Simulation summary

DFT (r2SCAN) run on Zr2O(PO4)2 (space group I4/m) finished: formation enthalpy = -3.00 eV/atom
r2SCAN+U+rVV10 run on Re₂VO₉ (space group Cmc2₁, orthorhombic) finished: cell volume per atom = 14.9 Å³/atom; vs experiment: volume = 15.43 Å³/atom (293 K, diffraction)
r2SCAN+rVV10 run on WOBr3 (space group P42/mnm) finished: calculated band-gap energy = 0.49 eV
DFT-PBE run on Heusler LuCu2In (space group Fm-3m) finished: magnetic moment = 0.00 μB/atom
r2SCAN+rVV10 run on Ru₄MnTiSb₂ (space group P4/mmm, tetragonal) finished: magnetic moment = 0.62 μB/atom
r2SCAN+rVV10 run on Gd₈O₈Br₃ (space group C2/m, monoclinic) finished: cell volume per atom = 19.8 Å³/atom
DFT (r2SCAN) run on α-Sr2CrO4 (space group I4/mmm) finished: magnetic moment = 0.00 μB/atom
r2SCAN with independent particles and HSE06's gap run on Ti₂SiO₅ (space group I4₁/amd, tetragonal), gap: HSE06, wavelength: 589, thickness: 500 finished: ε_∞ (IPA) = 4.88
r2SCAN+U run on V₂CoO₆ (space group I4/mmm, tetragonal) finished: cell volume per atom = 27.2 Å³/atom; vs experiment: V2CoO6 (C2): volume = 11.12 Å³/atom (diffraction)
an optimally tuned hybrid (PBE-based, with a spin-orbit correction) run on TiZrMg₂O₆ (space group R3, rhombohedral) finished: calculated energy difference ΔE_g between the smallest direct and fundamental band gaps using the optimally tuned (OT) hybrid = 0.02 eV
DFT (r2SCAN) run on Rb4CO2(C2O4)2 (space group P2/m), gap: HSE06, wavelength: 589, thickness: 500 finished: calculated Kane energy at the minimum direct band gap = 0.00 eV
DFT (r2SCAN) run on Ta₇ThN₂ (space group P4/mmm, tetragonal) finished: density = 14.50 g/cm^3, cohesive energy = 7.51 eV/atom, DOS at E_F = 0.82 per eV per atom